DFT results

CoSbS (Pbca) by HSE06 hybrid DFT => κ_ph(300 K) along a from HSE06 Boltzmann transport calculations 21.72 W/m-K, lattice thermal conductivity along the b axis at 300 K from the Boltzmann transport equation with HSE06 23.41 W/m-K, component of the lattice thermal conductivity tensor along c at 300 K (DFT-HSE06, BTE) 17.67 W/m-K, phonon mean free path at which the normalized cumulative κ_L reaches 0.5 (BTE with HSE06, T = 300 K) 161.3 nm, mean phonon thermal conductivity κ_ph at 300 K for isotopically pure material (Boltzmann transport, HSE06) 21.26 W/m-K, four-phonon scattering rate normalized to the total rate for heat-carrying phonons at 300 K (BTE at the HSE06 level) 2.0 %; vs measured: thermal conductivity = 7.86 W/(m K) (polycrystal, 98% dense, 300 K, laser flash with DSC heat capacity)